We ran DFT (r2SCAN) on Mg3ZnO4 (space group P-43m) and found that its calculated minimum vertical gap between the valence and conduction bands is 3.37 eV.
When Ga2Te2Se (space group Cc) is calculated with r²SCAN+rVV10, the calculated minimum vertical gap between the valence and conduction bands is 1.47 eV and the calculated electronic band gap Eg with SOC included is 1.29 eV. Experimentally, Ga2Te2Se (defect zincblende with ordered vacancy planes, F-43m) has a band gap of 1.22 eV (optical transmission and reflectance). Experimentally, Ga2Te2Se (defect zincblende, vacancies without long-range order, F-43m) has a band gap of 1.27 eV (optical transmission and reflectance).
When CuHgSeBr (space group Pmma, #51) is calculated with r²SCAN+rVV10, the calculated minimum vertical gap between the valence and conduction bands is 0.87 eV and the calculated electronic band gap Eg with SOC included is 0.88 eV.
We ran r²SCAN+rVV10 on Bi4As2Se3 (space group P-3m1, #164) and found that its calculated minimum vertical gap between the valence and conduction bands is 0.49 eV and its calculated electronic band gap Eg with SOC included is 0.00 eV.